Calculated properties

With GGA-PBEsol, we obtain for rock-salt ZrN (Fm-3m) (-1.5% biaxial strain in the (111) plane) a room-temperature resistivity of 11 uOhm cm. Experimentally, unstrained ZrN (cubic (A1), Fm-3m) has a resistivity of 13.6 μΩ cm.
With GGA-PBEsol, we obtain for the scandium zinc oxide Sc₃ZnO (#176) a cell volume per atom of 16 Å3/atom.
With GGA-PBEsol, we obtain for ZrHf₂CN₂ (#44) a lowest zone-center optical phonon frequency (negative if imaginary) of 136.1 cm-1, an electron-phonon coupling parameter of 0.507 and an average distance an electron travels between collisions at 300 K of 8.362 nm.
With WC, we obtain for the lanthanum lutetium scandium oxide La₆LuScO₂ (#225) ((001)-plane biaxial strain: -1%) an electronic DOS in a window of about ±0.2 eV centered on the Fermi energy of 0.891 states/eV per atom.
With TM, we obtain for Ca3SeSi2C (Cmmm) an electronic DOS in a window of about ±0.4 eV centered on the Fermi energy of 0.251 states/eV per atom.
With rVV10, we obtain for the hafnium indium nitride Hf₂InN (#166) an E_f of -1.0 eV per atom.
Calculations on the titanium vanadium silicide Ti₂VSi₃ (#38) ((100)-plane biaxial strain: -1.6%) with r²SCAN (remark: without LO-TO splitting) yield a highest Γ-point phonon frequency of 423 cm-1.
With GGA-PBEsol, we obtain for ordered Ga₀.₂Sc₀.₆In₀.₂N (#44) a K_0 of 205 GPa.
Calculations on the tin lead silicide Sn₂PbSi (#5) with GGA-PBEsol yield a Pb-site bond length averaged over the 4 nearest neighbours of 2.842 Å.
Calculations on Ga3InNAs3 (Pmm2) with HISS yield a cell volume per atom of 20 Å3/atom.
Calculations on Ca2ZnO3 (Pnma) with rigid-ion Morse (force field) yield a shear modulus (VRH average) of 54.66 GPa, a modulus of elasticity (Hill average) of 141.4 GPa, a Poisson's ratio ν_H in the Hill approximation of 0.293, a polycrystalline longitudinal elastic wave velocity v_l of 6.592 km/s, an isotropic aggregate V_S of 3.565 km/s and a θ_D from the mean sound velocity of 511.0 K.
Calculations on Pb₃SnSeTe₃ (#123) ((001)-plane biaxial strain: +2%) with HISS+SOC yield a calculated bandgap of 0.4 eV.
With rev-vdW-DF2, we obtain for BaInGa3 (I-4m2) (+1% biaxial strain in the (001) plane) a cell volume per atom of 25 Å3/atom.
Calculations on the cadmium iridium fluoride CdIrF₆ (#148) with r²SCAN (remark: without LO-TO splitting) yield a highest Γ-point phonon frequency of 626 cm-1.
With SevenNet-l3i5 (machine-learned potential), we obtain for thortveitite (Sc2Si2O7) (C2/m) (-2.4% biaxial strain in the (001) plane) a cell volume per atom of 12 Å3/atom. As measured, unstrained Sc2Si2O7 (C2/m) has a volume of 11.47 Å³/atom (diffraction).
With r²SCAN, we obtain for Pb₃SnSe₃Te (#160) (remark: without LO-TO splitting) a highest Γ-point phonon frequency of 150 cm-1.